Computed values

[r²SCAN+rVV10] Hg2Ru2O7 (space group Fd-3m): largest atomic moment = 1.29 μB, magnetisation = 0.00 T, lead of parallel spins over the best other order = -121.3 meV per magnetic atom
[r²SCAN+U] NiIn2GeO6 (space group Pna21): volume = 12.1 Å³/atom
[r²SCAN] ScGeNbO6 (space group Pna21): volume = 12.6 Å³/atom
[r²SCAN+U] Fe11O16 (space group P63mc): density = 4.97 g/cm³, energy above competing phases = 34 meV/atom
[r²SCAN+rVV10] InBrF2 (space group Cmcm): bulk modulus = 27 GPa
[r²SCAN+U] NiMnPtO5 (space group P-1): net moment = 0.00 μB/atom
[r²SCAN] CaBe(CO3)2 (space group C2), (10-1) surface: surface energy = 0.59 J/m2
[r²SCAN] Mn2Ni4Al3 (space group I4/mmm), (107) surface: surface energy = 1.85 J/m2
[r²SCAN+rVV10] NiCdZn (space group Imma): net moment = 0.00 μB/atom
[r²SCAN+U+rVV10] Sr3Co2O5(OH)2·2H2O (space group C2): density = 4.17 g/cm³, energy above competing phases = 80 meV/atom
[HSE06] Ba3Re2O9 (space group C2): net moment = 0.14 μB/atom
[r²SCAN] YMgFe2 (space group Pmma): volume = 20.2 Å³/atom
[r²SCAN] PtGeO3 (space group P-1): energy of formation = -1.23 eV/atom
[r²SCAN+rVV10] InNbF8 (space group P1): volume = 14.6 Å³/atom
[PBEsol] manganese monogermanide (MnGe) (space group P213): largest atomic moment = 1.92 μB, magnetisation = 0.85 T, size of the spin polarisation at Fermi level = 18 %, lead of parallel spins over the best other order = 33 meV per magnetic atom; vs experiment: ordered moment 1.81 μB (B20, for Mn, neutron powder diffraction), saturation moment per atom 1 μB (cubic B20 (FeSi type), ceramic, high-field magnetisation)
[r²SCAN] VZnC (space group P-3): density = 6.03 g/cm³, energy above competing phases = 85 meV/atom, cohesive energy = 4.91 eV/atom, states at Fermi level = 0.43 per eV per atom